Simulation summary

ScAsO3 (Pnma) / DFT-r2SCAN (remark: without LO-TO splitting) / highest Γ-point phonon frequency: 675 cm^-1
Zr7O11N2 (No. 1) / DFT-r2SCAN (remark: without LO-TO splitting) / highest Γ-point phonon frequency: 780 cm^-1
Ti3O3N2 (No. 63) / DFT-r2SCAN (remark: without LO-TO splitting) / highest Γ-point phonon frequency: 742 cm^-1
ScB3O6 (C2) / r²SCANh (remark: without LO-TO splitting) / highest Γ-point phonon frequency: 1543 cm^-1
Cu2CdSiSe2S2 (No. 5) / DFT-r2SCAN (remark: without LO-TO splitting) / highest Γ-point phonon frequency: 486 cm^-1
monoclinic wolframite ScNbO4 / r²SCANh (remark: without LO-TO splitting) / highest Γ-point phonon frequency: 835 cm^-1
Mg3Hg2Se5 (I-4m2) / r²SCAN+rVV10 (remark: without LO-TO splitting) / highest Γ-point phonon frequency: 320 cm^-1
Mg2SnO4 (No. 36) / r²SCAN0 (remark: without LO-TO splitting) / highest Γ-point phonon frequency: 736 cm^-1
La2W2O9 (P21/c) / DFT-r2SCAN (remark: without LO-TO splitting) / highest Γ-point phonon frequency: 888 cm^-1
Sr5Mo2N7 (No. 2) / DFT-r2SCAN (remark: without LO-TO splitting) / highest Γ-point phonon frequency: 869 cm^-1
ZnFeRhO4 (No. 74) / r²SCAN+U (remark: without LO-TO splitting) / highest Γ-point phonon frequency: 642 cm^-1
Sc3Ga5O12 (No. 230) / r²SCANh (remark: without LO-TO splitting) / highest Γ-point phonon frequency: 811 cm^-1
MgTe2O5 (No. 60) / r²SCANh (remark: without LO-TO splitting) / highest Γ-point phonon frequency: 833 cm^-1
Ca3WO6 (R-3) / DFT-HSE06 (remark: without LO-TO splitting) / highest Γ-point phonon frequency: 828 cm^-1; vs measured: Ca3WO6 (P21/c): highest zone-centre phonon = 811 cm⁻¹ (powder, Raman)
K2Sn2O3 (No. 199) / HSEsol (remark: without LO-TO splitting) / highest Γ-point phonon frequency: 677 cm^-1
zinc blende MgS / r²SCAN+rVV10 (remark: without LO-TO splitting) / highest Γ-point phonon frequency: 340 cm^-1; vs measured: MgS (Fm-3m): highest zone-centre phonon = 240 cm⁻¹ (infrared spectroscopy)
chalcopyrite CuAlSe2 / B3LYP (remark: without LO-TO splitting) / highest Γ-point phonon frequency: 357 cm^-1
InAsS4 (I-4) / HSEsol (remark: without LO-TO splitting) / highest Γ-point phonon frequency: 433 cm^-1
BaTi2O5 (No. 62) / r²SCANh (remark: without LO-TO splitting) / highest Γ-point phonon frequency: 924 cm^-1; vs measured: BaTi2O5 (C2): highest zone-centre phonon = 881.5 cm⁻¹ (confocal Raman)
MgMnF5 (No. 2) / r²SCAN+U (remark: without LO-TO splitting) / highest Γ-point phonon frequency: 661 cm^-1
MgZn3Te4 (No. 121) / r²SCANh (remark: without LO-TO splitting) / highest Γ-point phonon frequency: 262 cm^-1
AgGa(SO4)2 (No. 12) / DFT-HSE06 (remark: without LO-TO splitting) / highest Γ-point phonon frequency: 1302 cm^-1
Na2Cu5Si4O14 (No. 2) / r²SCAN+U (remark: without LO-TO splitting) / highest Γ-point phonon frequency: 1030 cm^-1
Zn3BeS4 (R3m) / DFT-r2SCAN (remark: without LO-TO splitting) / highest Γ-point phonon frequency: 594 cm^-1
Bi2Si2O7 (No. 12) / r²SCANh (remark: without LO-TO splitting) / highest Γ-point phonon frequency: 1060 cm^-1
SiSe (No. 36) / r²SCAN+D4 (remark: without LO-TO splitting) / highest Γ-point phonon frequency: 526 cm^-1
NaFe2Mo3O12 (No. 2) / r²SCAN+U (remark: without LO-TO splitting) / highest Γ-point phonon frequency: 965 cm^-1
Cd5OS4 (No. 119) / r²SCAN+rVV10 (remark: without LO-TO splitting) / highest Γ-point phonon frequency: 385 cm^-1
NbCoSn (F-43m) / DFT-r2SCAN (remark: without LO-TO splitting) / highest Γ-point phonon frequency: 254 cm^-1
Li4TiO4 (No. 63) / DFT-HSE06 (remark: without LO-TO splitting) / highest Γ-point phonon frequency: 783 cm^-1
FeSbO4 (Cmmm) / r²SCAN+U (remark: without LO-TO splitting) / highest Γ-point phonon frequency: 759 cm^-1
chalcopyrite AgGaTe2 / DFT-r2SCAN (remark: without LO-TO splitting) / highest Γ-point phonon frequency: 201 cm^-1